First-principles data

r2SCAN+D3(BJ) gives NbW2ReS8 (Pmm2) (-1.6% biaxial strain parallel to (010)) a theoretical E_g of 0.00 eV.
Experiment gives LaIrGe3 (I4mm) a band gap of 0 eV (a metal, no gap). WC predicts that LaIrGe3 (I4mm) has a theoretical E_g of 0.00 eV.
DFT-LDA gives a sheet of Sc2Te3 a theoretical E_g of 0.53 eV.
As measured, CaTiO3 (Pnma) at ambient pressure has a band gap of 3.4 eV (ceramic, approximate). WC gives cubic perovskite CaTiO3 (at 2.5 GPa) a theoretical E_g of 1.90 eV.
Experiment gives Al0.5In0.5N (alloy, wurtzite, P63mc) an optical gap of 2.56 eV (film, sputtered on sapphire, degenerate n-type 10^20-10^21 cm-3, Burstein-Moss shifted). HSE06@PBE predicts that InAlN2 (P3m1) (+1% biaxial strain in the (0001) plane) has a theoretical E_g of 2.07 eV.
Experimentally, PbS (Fm-3m) has a band gap of 0.4 eV (298 K). HSE06@PBE predicts that PbS (Cmcm) has a theoretical E_g of 1.69 eV.
As measured, Ba2ZrTiO6 (alloy, Pm-3m) has a band gap of 3.3 eV (diffuse reflectance). HSE06 hybrid DFT predicts that Ba2ZrTiO6 (P4mm) has a theoretical E_g of 3.21 eV.
DFT-LDA gives CuPdNiGa (F-43m) (at 5 GPa) a theoretical E_g of 0.00 eV.
PBE0 predicts that GaB3N2P2 (Imm2) has a theoretical E_g of 2.92 eV.
PBE0@PBE gives Pb3SSeTe (Imm2) a theoretical E_g of 1.65 eV.
GGA-PBE gives ordered Sn0.125Si0.875 (Amm2) a theoretical E_g of 0.17 eV.
PBE+D3 gives ordered GaTe0.375Se0.375S0.25 (Cm) (uniaxial strain ∥ [010]: +4.5%, transverse dimensions constant) a theoretical E_g of 0.28 eV.
GGA-PBE gives PbCd2S3 (Cc) (uniaxial strain ∥ [010]: -3.6%, transverse dimensions constant) a theoretical E_g of 1.82 eV.
rev-vdW-DF2 gives ordered SnS0.75Se1.25 (P3m1) (in the Mo4S3Se5 lattice) a theoretical E_g of 0.00 eV.
vdW-DF gives PbSnAs2 (R3m) a theoretical E_g of 0.19 eV.
HSE06 hybrid DFT predicts that Ca2ZrTiO6 (Fm-3m) has a theoretical E_g of 4.00 eV.
TPSS predicts that Ni4SiGe3 (Pm) (+1% biaxial strain in the (001) plane) has a theoretical E_g of 0.00 eV.
r2SCAN meta-GGA predicts that Co5Pd3 (Pm) (+1% biaxial strain parallel to (100)) has a theoretical E_g of 0.00 eV.
When unstrained CdCl2 (R-3m) is measured, the band gap is 6.4 eV (single crystal, near-normal-incidence reflectance). r2SCAN+D3(BJ) predicts that CdCl2 (R-3m) (+3% shear deformation between [0001] and [1-100]) has a theoretical E_g of 4.00 eV.
GGA-PBEsol predicts that Ba2ScNbO6 (P4/mmm) has a theoretical E_g of 0.54 eV.
revTPSS gives TaWMoAs3 (Amm2) a theoretical E_g of 0.00 eV.
As measured, GaAl2N3 (alloy, P63mc) has a band gap of 4.87 eV (film, optical transmittance and reflectance). PBE+D3(BJ) gives GaAl2N3 (Cm) (-3.6% strain applied along the [100] axis) a theoretical E_g of 3.24 eV.
HSE03 gives ordered Al0.6In0.2Ga0.2N (R3m) a theoretical E_g of 3.75 eV.
GGA-PBE gives Ge2As2STe4 (Cm) a theoretical E_g of 0.15 eV.
When AlN (F-43m) is measured, the band gap is 5.34 eV (zincblende). HSE06@PBE gives AlN (F-43m) a theoretical E_g of 4.62 eV.
HSE06@PBE gives CaSnPbCl6 (P312) (+2.4% biaxial strain in the (0001) plane, other dimensions held) a theoretical E_g of 3.74 eV.
GGA-PBE predicts that LaLuO2S (P3m1) (-1.5% biaxial strain parallel to (0001)) has a theoretical E_g of 2.64 eV.
GGA-PBE gives Mg5ZnS6 (R3) a theoretical E_g of 3.09 eV.
GGA-PBEsol predicts that CdPbPSb (R3m) has a theoretical E_g of 0.00 eV.
revTPSS predicts that NiHgPb4 (I422) has a theoretical E_g of 0.00 eV.
DFT-LDA predicts that ordered NiGe0.5Si0.5 (Pmm2) (+0.8% strain applied along the [001] axis) has a theoretical E_g of 0.00 eV.
GGA-PBE predicts that W6PtAl (Pm-3) (+1% biaxial strain parallel to (001)) has a theoretical E_g of 0.00 eV.